First-principles data

revTPSS gives Sc3In2N5 (I4/mmm) (-3% biaxial strain in the (001) plane) a computed band gap of 0.3 eV.
PBEsol gives Ge1 Nb6 Pb1 (P-6m2, no. 187) (on the lattice of V6PbGe) a density of states within about 0.2 eV of the Fermi level of 0.978 states/eV per atom.
LDA predicts that rutile GeO2 (P42/mnm) (started as Pnnm) has an energy relative to the rutile structure of 0.000 meV/atom.
SevenNet-l3i5 (machine-learned potential) predicts that Pt3NiGe2Si2 (Pm) has a bulk modulus of 156 GPa.
rev-vdW-DF2 gives Mo1 Re1 S1 Se3 (P3m1, no. 156) a volume of 19 Å³/atom.
PBEsol predicts that Sn3N4 (P31c) has a lowest optical phonon at the zone centre (negative if imaginary) of 58.15 cm⁻¹.
PBE0 gives Ge2 Si1 (P3m1, no. 156) (+2% uniaxial strain along [11-20]) a computed smallest direct gap of 1.267 eV.
PBEsol gives Ag2 Si2 Sr1 (I4/mmm, no. 139) (-2% biaxial strain in the (001) plane) a lowest optical phonon at the zone centre (negative if imaginary) of 98.91 cm⁻¹.
r2SCAN+rVV10 predicts that a sheet of TaReS4 has a computed band gap of 1.4 eV.
HSE06@PBE gives defect chalcopyrite CdGa2Se4 (I-4) (-2% biaxial strain in the (001) plane) a computed smallest direct gap of 2.252 eV. As measured, unstrained CdGa2Se4 (I-4) has a smallest direct gap of 2.43 eV (direct, optical absorption).
PET-OMat-S (machine-learned potential) gives NbCrN2 (P3m1) a lowest optical phonon at the zone centre (negative if imaginary) of 127.0 cm⁻¹.
PBE0@PBE gives Li4 O6 Ta1 Y1 (C2, no. 5) (+1.6% uniaxial strain along [100]) a computed band gap of 6.6 eV.
r2SCAN gives N11 Si6 Y3 (P4bm, no. 100) (-1.5% biaxial strain in the (001) plane) a hole mass (harmonic mean over directions) of 1.448 m_e, an energy relative to the unstrained cell of 7.124 meV/atom and a mean in-plane stress, positive in tension of -6.209 GPa.
PBE gives O6 Pb2 Ru1 Ta1 (P4/mmm, no. 123) a net moment of 0.1 μB/atom.
PBEsol predicts that Mo3TlTe3 (P63/m) (+1.5% uniaxial strain along [11-20]) has an energy relative to the unstrained cell of 0.548 meV/atom and a uniaxial stress, positive in tension of 0.524 GPa.
vdW-DF-cx predicts that moschelite (HgI) (at 2 GPa) has a mean electron mass of 0.16 m_e.
PBE0 predicts that ordered GaP0.5Sb0.5 (P-4m2, no. 115) (on the lattice of In2PSb) (remark: doubtful: the run may have ended in a false, metastable or unconverged electronic or spin state) has a computed band gap of 0.6 eV.
PBEsol gives wurtzite InSb a volume of 35 Å³/atom. Experimentally, InSb (F-43m) has a volume of 33.98 Å³/atom (diffraction).
GLLB-SC gives ordered GeS0.25Te0.75 (Pm, no. 6) (remark: doubtful) a mean electron mass of 0.09 m_e.
PET-OMAD-S (machine-learned potential) predicts that TiN (P63/mmc) has an energy of formation of -1.7 eV/atom. Experimentally, TiN (NaCl type, Fm-3m) has a formation enthalpy of -336 kJ/mol (298 K).
LDA gives BaHfNi4Al6 (P6/mmm) (-3% uniaxial strain along [1-100], other dimensions held) a computed band gap of 0.0 eV.
PBEsol predicts that HfZr6TiN8 (P2/m) (-1.5% uniaxial strain along [010]) has a computed band gap of 0.0 eV.
SevenNet-0 (machine-learned potential) predicts that Bi2 Mg2 Yb1 (P-3m1, no. 164) (+2.4% biaxial strain in the (0001) plane, other dimensions held) has a lowest optical phonon at the zone centre (negative if imaginary) of 45.88 cm⁻¹.
PBEsol+SOC predicts that a 2D form of Ge1 Sb2 Te4 (+3% biaxial strain in its plane) (remark: doubtful) has a work function of 4.7 eV.